DFT-PBE run on TiMo2ReS8 in Pmm2 finished: density of states within about 0.4 eV of the Fermi energy = 0.445 states/eV per atom
revTPSS run on C38-type manganese aluminum germanide, Si atom occupying a Ge lattice site (Si_Ge), 25% Si substitution finished: density of states within about 0.4 eV of the Fermi energy = 0.429 states/eV per atom, spin polarization ratio near the Fermi energy = -15.63 %, total spin moment per cell = 7.866 Bohr magnetons, maximum local spin moment = 1.968 Bohr magnetons
DFT-PBE run on Ta3Nb2VN6 in P3, neutral Nb vacancy (Vac_Nb) (3-fold site), supercell of 36 atoms finished: density of states within about 0.4 eV of the Fermi energy = 0.254 states/eV per atom
LAK run on Ag2Cu2Al in I4mm finished: density of states within about 0.4 eV of the Fermi energy = 0.251 states/eV per atom
optB88-vdW run on Ta2Nb4C3 in Cm finished: density of states within about 0.4 eV of the Fermi energy = 0.437 states/eV per atom
rVV10 run on Mo3ReS7Te in P3m1 finished: density of states within about 0.4 eV of the Fermi energy = 0.192 states/eV per atom
DFT (LDA) run on Hf5CN4 in I4/m finished: density of states within about 0.4 eV of the Fermi energy = 0.278 states/eV per atom
DFT (r2SCAN) run on body-centered cubic molybdenum finished: density of states within about 0.4 eV of the Fermi energy = 0.581 states/eV per atom, G_Hill = 127.3 GPa, E_VRH = 330.5 GPa, elastic stiffness c11 = 494.4 GPa, elastic stiffness c12 = 161.5 GPa, elastic stiffness c44 = 106.3 GPa [experiment: shear modulus 126 GPa (polycrystal, 293 K), Young's modulus 325 GPa (293 K), C11 463 GPa (bcc), C12 176 GPa (bcc, single crystal, 298 K), C44 110 GPa (bcc, single crystal, 298 K)]
DFT-PBE run on ScHf2C3 in P-3m1 finished: density of states within about 0.4 eV of the Fermi energy = 0.323 states/eV per atom
DFT-PBE run on GeSi2C2Sn in P3m1, N atom occupying a C lattice site (N_C) (next to 1 Si), 25% N substitution (remark: doubtful) finished: density of states within about 0.4 eV of the Fermi energy = 0.143 states/eV per atom
PW91 run on Sn2GeSi in R3m finished: density of states within about 0.4 eV of the Fermi energy = 0.206 states/eV per atom
DFT (r2SCAN) run on Mg2PdAg in Cmmm, Hg atom occupying an Ag lattice site (Hg_Ag), biaxial ε_∥ = +1.2% on (110), doping level 1/8 finished: density of states within about 0.4 eV of the Fermi energy = 0.325 states/eV per atom
revPBE run on TaMnFe4 in P63mc, Hf atom occupying a Ta lattice site (Hf_Ta), 25% Hf substitution finished: density of states within about 0.4 eV of the Fermi energy = 0.974 states/eV per atom, spin polarization ratio near the Fermi energy = 4.03 %, total spin moment per cell = 37.84 Bohr magnetons, maximum local spin moment = 3.238 Bohr magnetons
DFT (LDA) run on HfNbCN in R3m, neutral N vacancy (V_N), supercell of 28 atoms finished: density of states within about 0.4 eV of the Fermi energy = 0.353 states/eV per atom
DFT-PBE run on AlCu in R-3m, Pt atom occupying a Cu lattice site (Pt_Cu), 1-in-16 replacement finished: density of states within about 0.4 eV of the Fermi energy = 0.326 states/eV per atom
DFT-PBEsol run on Ta3Mo3Al2C4 in P3m1, Nb atom occupying a Mo lattice site (Nb_Mo) (site 3 of 3), 16.7% Nb substitution finished: density of states within about 0.4 eV of the Fermi energy = 0.396 states/eV per atom
DFT (LDA) run on La2InGa11 in Cm (remark: doubtful) finished: density of states within about 0.4 eV of the Fermi energy = 0.166 states/eV per atom
DFT-PBEsol run on Li2Sn5 in P4/mbm finished: density of states within about 0.4 eV of the Fermi energy = 0.363 states/eV per atom
DFT-PBE run on SrCaCu10 in P6/mmm, neutral Cu vacancy (site 1 of 3), 36-atom cell finished: density of states within about 0.4 eV of the Fermi energy = 0.393 states/eV per atom
revTPSS run on Ni2GaAl in P4/mmm, Si atom occupying a Ga lattice site (Si_Ga), 25% Si substitution finished: density of states within about 0.4 eV of the Fermi energy = 0.407 states/eV per atom
DFT-PBE run on MoH in P42/mmc, F substituting for H, 12.5% F finished: density of states within about 0.4 eV of the Fermi energy = 0.486 states/eV per atom
DFT-PBEsol run on BaCaAl4 in Pmmm finished: density of states within about 0.4 eV of the Fermi energy = 0.640 states/eV per atom
DFT-PBE run on NbW2MoSe8 in Pmm2, neutral Se-on-W antisite (site 2 of 2), 24-atom cell finished: density of states within about 0.4 eV of the Fermi energy = 0.470 states/eV per atom
DFT-PBE run on Cu2Sb in P4/nmm, neutral N interstitial, 24-atom cell finished: density of states within about 0.4 eV of the Fermi energy = 0.329 states/eV per atom
DFT-PBEsol run on manganese aluminum boride MAB phase finished: density of states within about 0.4 eV of the Fermi energy = 0.579 states/eV per atom, spin polarization ratio near the Fermi energy = 16.25 %, maximum local spin moment = 0.346 Bohr magnetons [experiment: ordered moment 0.71 μB (for Mn, 1.6 K, neutron powder diffraction)]
DFT-PBEsol run on Hf3TiN4 in Pm-3m, neutral interstitial H (H_i), supercell of 32 atoms finished: density of states within about 0.4 eV of the Fermi energy = 0.351 states/eV per atom
DFT (r2SCAN) run on Ti2CN in R-3m, O atom occupying a N lattice site (O_N), 1-in-7 replacement finished: density of states within about 0.4 eV of the Fermi energy = 0.319 states/eV per atom
DFT-PBEsol run on HfZrCN in R3m, B atom occupying a C lattice site (B_C), 1-in-7 replacement finished: density of states within about 0.4 eV of the Fermi energy = 0.240 states/eV per atom
RPBE run on TlInBi2 in Pmma finished: density of states within about 0.4 eV of the Fermi energy = 0.479 states/eV per atom
TPSS run on AlB2-type yttrium diboride, N atom occupying a B lattice site (N_B), biaxial ε_∥ = -1% on (0001), doping level 1/16 finished: density of states within about 0.4 eV of the Fermi energy = 0.303 states/eV per atom
DFT-PBE run on RhCu3Al8 in C2, neutral Cu vacancy (next to 8 Al and 2 Cu), 36-atom cell finished: density of states within about 0.4 eV of the Fermi energy = 0.384 states/eV per atom
DFT (r2SCAN) run on TaNbN in P3m1, W atom occupying a Ta lattice site (W_Ta), 1-in-9 replacement finished: density of states within about 0.4 eV of the Fermi energy = 0.424 states/eV per atom